{"formula": "Y3InS6", "sg": "Cmc21", "case": "-0.75% [100] uniaxial strain", "xc": "GGA-PBEsol", "theoretical smallest direct gap [eV]": 1.980}
{"formula": "RbKH2S2O6", "sg": "P1", "case": "-3% uniaxial strain along [001]", "xc": "mBEEF", "theoretical smallest direct gap [eV]": 5.665}
{"formula": "GeH4 (germanium tetrahydride)", "sg": "P212121", "xc": "evGW@r2SCAN", "theoretical smallest direct gap [eV]": 10.15, "median energy of the optical transitions [eV]": 12.80}
{"formula": "Cd3BeS2Te2", "sg": "Pm", "case": "+1.5% biaxial strain in the (001) plane", "xc": "HLE17", "theoretical smallest direct gap [eV]": 1.242}
{"formula": "Mg3ZnSe2Te2", "sg": "R3m", "xc": "optB88-vdW", "theoretical smallest direct gap [eV]": 1.360}
{"formula": "RbNiO6I", "sg": "P312", "case": "at 3 gigapascals", "xc": "GGA-PBEsol", "theoretical smallest direct gap [eV]": 1.265}
{"formula": "SiGe7", "sg": "P-4m2", "case": "at 6 GPa", "xc": "GFN1-xTB (tight binding)", "remark": "doubtful: the gap is so narrow that the bands may be crossed or inverted", "theoretical smallest direct gap [eV]": 0.109}
{"formula": "Mg2PbO4", "sg": "C2/m", "xc": "HSE06", "theoretical smallest direct gap [eV]": 3.028, "median energy of the optical transitions [eV]": 8.749}
{"formula": "In3Ga2PAs4", "sg": "Cm", "xc": "B1WC", "theoretical smallest direct gap [eV]": 0.725}
{"formula": "Sc6TeO12", "sg": "R-3", "xc": "GW (G₀W₀@PBE)", "theoretical smallest direct gap [eV]": 5.808, "median energy of the optical transitions [eV]": 10.27}
{"formula": "C10H8N2O2", "sg": "P21/c", "xc": "LDA", "theoretical smallest direct gap [eV]": 3.057}
{"formula": "Ba3SrZn3Cl14", "sg": "P31m", "xc": "HSE12s", "theoretical smallest direct gap [eV]": 5.689}
{"formula": "CF5NS2", "sg": "P-1", "case": "+2% biaxial strain parallel to (100)", "xc": "rev-vdW-DF2", "theoretical smallest direct gap [eV]": 2.744}
{"formula": "high quartz (silicon dioxide)", "case": "+1.6% [0001] uniaxial strain", "xc": "GLLB-SC", "theoretical smallest direct gap [eV]": 9.882, "experiment": "unstrained SiO2 (P42/mnm): optical gap 8.75 eV (single crystal, 290 K, optical absorption threshold)"}
{"formula": "Cs2Hg2Br2I3Cl", "sg": "Pm", "xc": "HSE06", "remark": "doubtful: it relaxed to a cell whose proportions differ from the given one's by over 8%", "theoretical smallest direct gap [eV]": 3.445}
{"formula": "NiAs-type barium monoxide", "case": "-3% equibiaxial strain in (10-10), other strain components zero", "xc": "r²SCAN", "theoretical smallest direct gap [eV]": 2.834, "experiment": "unstrained BaO (NaCl type, Fm-3m): smallest direct gap 3.98 eV (single crystal, 2 K, direct gap at X point)"}